Computed values

Crystal	Symmetry	System	Functional	Remark	Result	experiment
Ca2Co2SiN	No. 71	biaxial ε∥ = -1%, (010) plane	r2SCAN	-	calculated bandgap energy 0.0 eV	-
WPd12	No. 204	-	PET-OMat-S (machine-learned potential)	-	formation energy from the elements 0.0 eV per atom	-
C12H4Sb2Se2	No. 2	-	mTASK	-	D(E) averaged from about 0.4 eV below to about 0.4 eV above EF 0.099 states/eV per atom	-
η-AuSn4	No. 68	-	r2SCAN	-	a 6.492 Å; b-axis lattice constant 12.04 Å; unit cell dimension c 6.536 Å; ρ_calc 8.737 g/cm³; average nearest-neighbour interatomic distance 2.892 Å; minimum first-shell distance around Au 2.892 Å	a = 6.547, b = 11.757, c = 6.496 Å (X-ray diffraction, on the paper's own axes); AuSn4 (η, PtSn4 type, Aea2): density = 9.2 g/cm³
Ge2SiC	R-3m	at 2 GPa	rev-vdW-DF2	-	V/N 18 Å³ per atom	-
Na3TaF8	No. 15	biaxial ε∥ = +2%, (100) plane	r2SCAN	-	a 11.46 Å; b-axis lattice constant 5.421 Å; unit cell dimension c 11.28 Å; ρ_calc 4.489 g/cm³; average nearest-neighbour interatomic distance 2.078 Å; minimum first-shell distance around F 1.999 Å	Na3TaF8 (C2/c): a = 11.52, b = 5.38, c = 11.21 Å (X-ray diffraction, on the paper's own axes)
ordered Ga0.2Al0.8N	No. 87	-1.5% uniaxial strain parallel to [100]	PBEsol	-	conduction-band effective mass 0.40 mₑ	-
W2Nb2C3	No. 12	-	PBEsol+DMFT	-	max. long-lived d moment (PM state) 0.073 Bohr magnetons; maximum instantaneous local moment of a d shell 1.677 Bohr magnetons; QP mass enhancement 1.036	-
hemusite (Cu6SnMoS8)	-	[110], [001] shear strain component = +1.8%	HSE06	-	calculated bandgap energy 1.7 eV	-
AgCu8	R-3	-	LDA	doubtful: it includes the strain energy of another functional's geometry	total energy with respect to the P-31m structure 1.09 meV per atom	-
La5Ag4Cd	P4/mmm	-	LAK	-	D(E) averaged from about 0.2 eV below to about 0.2 eV above EF 0.968 states/eV per atom	-
Sc2S2Se	Immm	-	DD-RSH-CAM	-	calculated bandgap energy 2.4 eV	-